We ran GGA-PBEsol on Cu2Zr3 (I4/mmm, #139) (at 4 GPa) and found that its lowest optical phonon at the zone centre (negative if imaginary) is 110.1 cm⁻¹.
When AlCuI4 (I-4, #82) is calculated with N12, the energy of formation is -0.5 eV/atom.
We ran BEEF-vdW on HgS2Se2Zn3 (Pmm2, #25) (remark: without LO-TO splitting) and found that its top optical phonon is 287 cm-1.
When AlBrCuGaS3 (Cm, #8) is calculated with r²SCAN, the energy of formation is -1.0 eV/atom.
When GaAl3AsSb3 (P3m1) (+2.4% uniaxial strain along [0001]) is calculated with GGA-PBEsol, the lowest optical phonon at the zone centre (negative if imaginary) is 41.51 cm⁻¹.
We ran rev-vdW-DF2 on Ba2SrCa (F-43m) (remark: doubtful) and found that its mean Fermi velocity is 2.074 10⁵ m/s.
When Hf2ZrPb3 (Cmmm) is calculated with PET-OMat-S (machine-learned potential), the energy of formation is 0.0 eV/atom.
When GaGeSbSe (P3m1, #156) is calculated with r²SCAN+D3(BJ), the lattice constant a is 3.957 Å, the lattice constant c is 8.043 Å, the density is 5.224 g/cm³ and the mean distance to the nearest neighbour is 2.490 Å.
When Ca2LiNSe (P4/mmm, #123) is calculated with r²SCAN (remark: doubtful), the mean electronic relative permittivity is 5.803 and the long-wavelength refractive index (mean over directions) is 2.409.
When AlGa2N5Tl2 (R3m, #160) is calculated with r²SCAN+SOC, the energy of formation is -0.1 eV/atom.
When AgAl3As2Se2 (P-4m2, #115) is calculated with r²SCAN, the lattice constant a is 3.991 Å, the lattice constant c is 11.95 Å, the density is 4.332 g/cm³ and the mean distance to the nearest neighbour is 2.464 Å.
When Hf3N4Ti (Pmm2, #25) is calculated with PBEsol+DMFT, the largest lasting moment of a d shell in the paramagnet is 0.073 μB, the largest instantaneous moment of a d shell is 1.415 μB and the mass enhancement of the quasiparticles is 1.060.
We ran GW (G₀W₀@HSE06) on gamma-InSe (-3% [1-100] uniaxial strain, lateral dimensions fixed) and found that its calculated band gap is 1.8 eV. Experiment gives unstrained InSe (R3m) a band gap of 1.26 eV (300 K, Photoluminescence).
When GaAl2As2P (I-4m2) is calculated with GGA-PBEsol (remark: without LO-TO splitting), the top optical phonon is 415 cm-1.
We ran N12 on Ta2Pt (I4/mmm) and found that its density of states within about 0.2 eV of the Fermi level is 0.973 states/eV per atom, its mean Fermi velocity is 3.813 10⁵ m/s, its elastic constant C11 is 352.3 GPa, its elastic constant C12 is 167.3 GPa, its elastic constant C13 is 183.4 GPa and its elastic constant C33 is 390.8 GPa.
When As3Ga2In4P3 (P3m1, #156) (at 2 GPa) is calculated with MGGAC, the calculated band gap is 1.3 eV.
We ran MACE-MPA-0 (machine-learned potential) on Cs2H5KOZr (I4mm, #107) (+0.5% [100] uniaxial strain) and found that its energy relative to the unstrained cell is 0.047 meV/atom and its uniaxial stress, positive in tension is 0.140 GPa.
We ran r²SCAN+SOC on CuF4Mg (P21/c, #14) and found that its net moment is 0.2 μB/atom.
We ran MS-PBEl on F6InNaSr (P312, #149) and found that its mean electron mass is 0.66 m_e.
We ran HSE on AgBrCaI5 (P1, #1) and found that its energy of formation is -0.8 eV/atom.
We ran HSE on Mg2Si (Fm-3m, #225) (+2% (001) biaxial strain) and found that its density is 1.945 g/cm³, its mean distance to the nearest neighbour is 2.771 Å, its shortest distance from Mg to its first shell of neighbours is 2.771 Å, its longest distance from Mg to its first shell of neighbours is 2.771 Å and its strain normal to the (001) plane is -0.727 %. Measurements on unstrained Mg2Si (fluorite, Fm-3m) find a density of 1.95 g/cm³ (calculated from lattice constant).
When CdPS2Se (C2/m, #12) is calculated with PET-OMat-S+D3(BJ) (machine-learned potential) (remark: without LO-TO splitting), the top optical phonon is 544 cm-1.
When Ir2Na (Fd-3m, #227) is calculated with WC, the density of states within about 0.2 eV of the Fermi level is 1.766 states/eV per atom.
We ran PET-OMat-S+D3(BJ) (machine-learned potential) on GaSbSr (P3m1, #156) and found that its energy of formation is -0.6 eV/atom.
We ran r²SCAN+SOC on Co3Ta2V (R-3m, #166) and found that its density of states within about 0.4 eV of the Fermi level is 1.005 states/eV per atom.
We ran r²SCAN on Cu2Ga2SSe3 (C2, #5) (at 1 GPa) and found that its volume is 21 Å³/atom.
We ran r²SCAN on InMgRh2 (P4/mmm, #123) and found that its phonon-limited resistivity at 300 K is 4 μΩ cm.
We ran BEEF-vdW on Mg2NaP2Rb (P4mm, #99) and found that its energy of formation is -0.6 eV/atom.
When BCoPtY2 (P4/mmm, #123) is calculated with GGA-PBEsol, the volume is 18 Å³/atom.
We ran rVV10 on Ga3In3SSe5 (Cm, #8) (+0.5% (001) biaxial strain) (remark: without LO-TO splitting) and found that its top optical phonon is 290 cm-1.
We ran HSE06+BSE on Cd2O6SbY (R3, #146) and found that its refractive index at 589 nm with excitons is 2.128.
We ran OFR2 on NbFe2In (Fm-3m) (+2% biaxial strain in the (110) plane) and found that its volume is 14 Å³/atom.